First-principles data

compound; space group; case; functional; remark; calculated bandgap [eV]; measured
rhombohedral MoS2; R-3m; -; vdW-DF; -; 0.0; -
tetragonal WVZr; P4/nmm; -; BLYP; -; 0.0; -
orthorhombic AlGa3PAs3; Pmm2; -3% biaxial strain in the (001) plane; DD-r2SCANH; -; 1.8; -
tetragonal Pt3Mo; P4/mmm; -; PBEsol+DMFT; -; 0.0; -
cubic AgY2Cd; Fm-3m; -; hybrid DFT (HSE06); -; 0.0; -
tetragonal HgCu2SiSe4; I-42m; -; HISS+SOC; -; 1.5; -
vacancy-ordered double perovskite HfCs2Br6; -; -; DD-r2SCANH; -; 5.9; -
C3Si5; I-42m; -; SCAN+rVV10; -; 0.4; -
KRbSe; F-43m; -; DD-RSH-CAM; -; 3.9; -
hexagonal Co2Ge; P63/mmc; -; HSE12; -; 0.0; band gap = 0 eV (hexagonal, metallic, no gap)
cubic InZr2Mg; Fm-3m; -; hybrid DFT (HSE06); -; 0.0; -
hexagonal SrI2; P-62m; -; hybrid DFT (HSE06); -; 4.1; -
V5Mo; P2/m; -; DFT (r2SCAN); -; 0.0; -
monoclinic Cd2Zn2Se3Te; Pm; -; hybrid DFT (HSE06); -; 1.1; -
rhombohedral B3AlPSb3; R3m; -; hybrid DFT (HSE06); -; 0.0; -
hexagonal Ta5HfN6; P-6m2; on the lattice of HfZr5N6; hybrid DFT (HSE06); -; 0.0; -
tetragonal GaMn2AgTe4; I-42m; -; HISS; -; 2.5; -
tetragonal PbRh2Fe; I4/mmm; -; DFT (r2SCAN); -; 0.0; -
LaCO; C2/m; -; DFT (PBEsol); -; 2.9; -
tetragonal Pt2MnHf; I4/mmm; -; PBEsol+DMFT; -; 0.0; -
rhombohedral Sn3Ge2SiN8; R3m; at 3 GPa; DFT (r2SCAN); -; 1.2; -
CsCl-type PdSc; -; -; WC; -; 0.0; band gap = 0 eV (CsCl type, a metal, no gap)
NaCl-type HgO; -; -; r2SCAN+D3(BJ); doubtful: two programs disagree under rev-vdW-DF2; 0.0; HgO (Pnma): band gap = 1.9 eV (powder)
tetragonal Pb2Ru; I4/mcm; at 4.5 GPa; DFT (PBEsol); -; 0.0; -
hexagonal diamond Si; -; +4.5% shear strain between [1-100] and [0001]; r2SCANh; -; 0.9; unstrained Si (4-layer polytype, P63/mmc): band gap = 1.2 eV (optical transmission)
cubic AlAuTi; F-43m; -; rSCAN; -; 0.8; -
trigonal AlAgSe2; P3m1; -; hybrid DFT (HSE06); -; 1.9; AlAgSe2 (I-42d): band gap = 2.55 eV
In5P4Sb; Imm2; -; HISS+SOC; -; 1.0; -
triclinic PtGe3S4Se2Te2; P1; -; r2SCAN+D3(BJ); -; 0.4; -
orthorhombic BTe; Fmm2; -; HSE06+D3; -; 2.0; -
Sr2MnZnO2Se2; Cm; -; WC; -; 1.3; -
monoclinic W2OF8; C2/m; -; hybrid DFT (HSE06); doubtful: the cells may be in different spin or electronic states, so their differences needn't come from the stated change; 1.1; -